{"formula": "α-quartz silica", "xc": "r²SCAN+D3(BJ)", "relative energy E_rel (reference: P6322 structure) [meV atom⁻¹]": -28.06}
{"formula": "24R-silicon carbide", "sg": "R3m, No. 160", "case": "(0001)-plane biaxial strain: +1.5%, cell clamped out of plane", "xc": "DFT-PBEsol", "strain energy per atom [meV atom⁻¹]": 8.444, "direction-averaged in-plane stress σ_ip (positive for tension) [GPa]": 8.516}
{"formula": "Cd₄SeTe₃", "sg": "P3m1, No. 156", "case": "under biaxial strain of -1% in the (0001) plane", "xc": "DFT-PBE", "remark": "doubtful: the gap is so narrow that the bands may be inverted", "electron effective mass [m_0]": 0.04}
{"formula": "BaS (barium sulfide)", "sg": "P6₃/mmc, No. 194", "case": "ε_[11̄00] = +2.4%, uniaxial", "xc": "DFT-PBE", "lowest zone-centre optic mode frequency (negative when imaginary) [cm⁻¹]": 44.25}
{"formula": "2H-tungsten diselenide", "case": "under an applied pressure of 3 GPa", "xc": "PBE+D3(BJ)", "lowest zone-centre optic mode frequency (negative when imaginary) [cm⁻¹]": 34.38}
{"formula": "Nb₃HfS₈", "sg": "P2/m, No. 10", "xc": "DFT (LDA)", "remark": "doubtful: it includes the strain energy of another functional's geometry", "relative energy vs. P3̄m1 ordering [meV atom⁻¹]": 1.038}
{"formula": "SrO2", "sg": "Cmcm", "xc": "PBE0@PBE", "calculated energy gap [eV]": 5.31}
{"formula": "GeCl₂ (germanium dichloride)", "case": "two-dimensional (2D) nanosheet", "xc": "DFT-PBE", "ionization energy [eV]": 7.17}
{"formula": "Sn₂AlAgK₄", "sg": "C2/m, No. 12", "xc": "DFT-PBEsol", "avg. NN distance at the K site (15 neighbors) [Å]": 3.913}
{"formula": "B2 AuLu", "sg": "Pm3̄m, No. 221", "experiment": "a = 3.495 Å (CsCl type, 298 K)", "xc": "DFT-PBEsol", "density [g/cm³]": 14.66, "mean NN distance [Å]": 3.014, "lattice parameter a [Å]": 3.480, "avg. NN distance at the Lu site (8 neighbors) [Å]": 3.014}
{"formula": "Re2AuGa", "sg": "P4/mmm", "xc": "DFT-PBEsol", "average volume per atom [Å3/atom]": 14.9}
{"formula": "layered Li2MnO3", "sg": "C2/m", "case": "-0.75% uniaxial strain along [100]", "experiment": "unstrained Li2MnO3 (C2/m): ordered moment = 2.345 μB (for Mn, 6 K, neutron powder diffraction)", "xc": "RPBE", "remark": "not the ground state", "maximum atom-resolved spin moment [Bohr magnetons]": 2.653}
{"formula": "Bi₂OTe₂", "sg": "P4/nmm, No. 129", "xc": "DFT-PBE", "average volume per atom [Å3/atom]": 29.2}
{"formula": "RuCoPdSi6", "sg": "I4mm", "case": "+1.2% biaxial strain in the (110) plane", "xc": "PET-OMat-S (machine-learned potential)", "strain energy per atom [meV atom⁻¹]": 1.823, "direction-averaged in-plane stress σ_ip (positive for tension) [GPa]": 1.710}
{"formula": "NiMnCoFe", "sg": "Pmmm, No. 47", "xc": "DFT-PBEsol", "remark": "not the ground state", "formation energy per atom [eV per atom]": 0.06}
{"formula": "CSi₁₁", "sg": "P3m1, No. 156", "xc": "GFN1-xTB (tight binding)", "average volume per atom [Å3/atom]": 20.2}
{"formula": "TaZrSiGe", "sg": "Pm, No. 6", "xc": "SCAN", "remark": "doubtful: it includes the strain energy of another functional's geometry", "formation energy per atom [eV per atom]": -0.54}
{"formula": "parkerite-type Bi₂Pd₃Se₂", "case": "under biaxial strain of +1% in the (010) plane", "xc": "DFT-PBE", "average volume per atom [Å3/atom]": 23.2}
{"formula": "CoPb₂Se₂Te", "sg": "P3m1, No. 156", "xc": "MACE-MPA-0 (machine-learned potential)", "c44 [GPa]": 19.21}
{"formula": "NiPdSi", "sg": "P3m1, No. 156", "case": "ε_[11̄00] = +0.5%, uniaxial", "xc": "DFT-r2SCAN", "remark": "doubtful: it relaxed to a cell whose proportions differ from the given one's by over 8%", "DOS near E_F (about ±0.2 eV) [states/eV per atom]": 0.391, "strain energy per atom [meV atom⁻¹]": 0.131, "applied uniaxial stress (σ > 0 for tension) [GPa]": 0.706}
{"formula": "Ge3N4", "sg": "P31c", "xc": "DFT-PBE", "average volume per atom [Å3/atom]": 12.8}
{"formula": "GaInO₃", "sg": "Cm, No. 8", "case": "under biaxial strain of +3.6% in the (001) plane", "xc": "GLLB-SC", "electron effective mass [m_0]": 0.25}
{"formula": "Ni₃Li₂Si", "sg": "P4₃32, No. 212", "xc": "DFT-PBE", "formation energy per atom [eV per atom]": -0.34}
{"formula": "BiNiRe", "sg": "F4̄3m, No. 216", "xc": "RPBE", "total magnetic moment per atom [μ_B/atom]": 1.07}